Simulation summary

rutile GeO2 (P42/mnm) by rigid-ion Morse (force field) → atomic volume 9.4 Å³ per atom; vs experiment: volume 9.26 Å³/atom (diffraction)
MoS2, sheet, two layers, turned 180°, S over a hollow by PBE+D3(BJ) → lattice parameter along the a axis 3.153 Å, mean nearest-neighbour distance 2.401 Å, thickness d from the bottommost to the topmost atom 9.224 Å, vertical separation of the two layer centers 6.090 Å
VS2, sheet by PBE+D3(BJ) → net spin moment 0.31 μB/atom
titanium ditelluride, two-dimensional crystal, two layers, parallel, Te over Ti by PBE+D3(BJ) → work function 4.79 eV
AuAgCo2Fe4 (Pmmm, orthorhombic), 1 + 1 superlattice by LDA → net spin moment 1.71 μB/atom
boron antimonide, two-dimensional crystal, two layers, turned 180°, Sb over Sb by LDA → work function 4.55 eV
LaTeBr (Pnma) by PBE → CBM effective mass 0.57 m_e
Sn2Ge2SeSTe2 (P4mm, tetragonal), 1 + 1 superlattice by PBEsol → E_form -0.24 eV/atom
MoNbSe2S2 (P-6m2, hexagonal), 2 + 2 superlattice by LDA (remark: doubtful: it includes the strain energy of another functional's geometry) → E_form -0.97 eV/atom
HfSi2C3 (P63mc) by r2SCAN → direction-averaged hole mass m_h (harmonic mean) 0.538 m_e
chromium diselenide, two-dimensional crystal, two layers, turned 180°, Se over Cr by rVV10 → work function 5.71 eV
Ga2SeS, sheet, two layers, parallel, S over Se by HSE06@PBE (remark: doubtful) → electron affinity χ 3.31 eV
Ti2Hf2CN (I-4m2, tetragonal), 1 + 1 superlattice by PBEsol → atomic volume 14.3 Å³ per atom
RuMo2TiCN (Imm2, orthorhombic), 1 + 1 superlattice by PET-OMAD-S (machine-learned potential) → E_form -0.37 eV/atom
NiCu (P4/mmm, tetragonal), 3 + 3 superlattice by PBE → orientationally averaged ρλ figure of merit 7.821 10⁻¹⁶ Ω m², bulk resistivity × MFP, basal plane 7.052 10⁻¹⁶ Ω m², c-axis resistivity scaling figure of merit (ρ_0λ) 10.00 10⁻¹⁶ Ω m²
HgZnSTe (P3m1, trigonal) by PBEsol+D3 → calculated band gap 0.00 eV
VTi2ZrGe4 (Pmmm, orthorhombic) by PBE → atomic volume 16.7 Å³ per atom
MoWSe2S2 (P-6m2, hexagonal), 2 + 2 superlattice by PBE+D3(BJ) → CBM effective mass 0.63 m_e
Sn2PdNiCu2Ag2 (Pm, monoclinic), 3 + 3 superlattice by PBEsol → average distance from Ni to its 12 nearest neighbors 2.765 Å, average distance from Pd to its 12 nearest neighbors 2.821 Å
Cd4AsPCl2 (Pm, monoclinic), 1 + 1 superlattice by PET-MAD-S 1.6 (machine-learned potential) → E_form -0.52 eV/atom
NbTaLiNaO6 (R3, rhombohedral), 2 + 2 superlattice by PBEsol → E_form -2.68 eV/atom
ordered Hf0.5Ti0.5O2 (Pmma, orthorhombic), 2 + 2 superlattice by B3LYP → calculated band gap 3.80 eV; vs experiment: Hf0.5Ti0.5O2 (orthorhombic, Pbcn): optical gap 3.42 eV (film, as deposited, indirect allowed transition, XPS Hf:Ti 0.48:0.52, optical absorption)
Sb2SSeTe, two-dimensional crystal, two layers, turned 180°, Te over Sb by PBEsol+D3(BJ) (remark: doubtful) → electron affinity χ 5.43 eV
LiGaS2 (P-3m1) by PBE+D3 → atomic volume 16.3 Å³ per atom; vs experiment: LiGaS2 (Pna21): volume 19.90 Å³/atom (diffraction)
Bi3Sn3Th2 (R-3m, rhombohedral), 2 + 2 superlattice by r2SCAN → atomic volume 28.7 Å³ per atom
GeBiSbS4, sheet, two layers, turned 180°, S over Ge by HSE03 (remark: doubtful: the step to a band edge, which was taken from another method's bands, may not hold here) → calculated band gap 0.00 eV
WTe2, sheet, two layers, turned 180°, Te over W by rev-vdW-DF2 → lattice parameter along the a axis 3.537 Å, mean nearest-neighbour distance 2.733 Å, thickness d from the bottommost to the topmost atom 10.74 Å, vertical separation of the two layer centers 7.105 Å
tin disulfide, two-dimensional crystal, two layers, turned 180°, S over a deeper S by r2SCAN → VBM depth below vacuum 7.02 eV
tantalum disulfide, two-dimensional crystal, two layers, parallel, S over Ta by PBE+D3(BJ) → work function 5.06 eV
MnCo2Fe (P4/mmm, tetragonal) by PBE (remark: doubtful: it includes the strain energy of another functional's geometry) → E_form 0.11 eV/atom
Bi2SeTe2, two-dimensional crystal by r2SCAN → VBM depth below vacuum 5.58 eV
FeCoPdNi (R3m) by PBEsol → electronic DOS in a window of about ±0.4 eV centered on the Fermi energy 1.243 states/eV per atom, spin polarization ratio near the Fermi energy -65.65 %, maximum atom-resolved spin moment 2.725 μ_B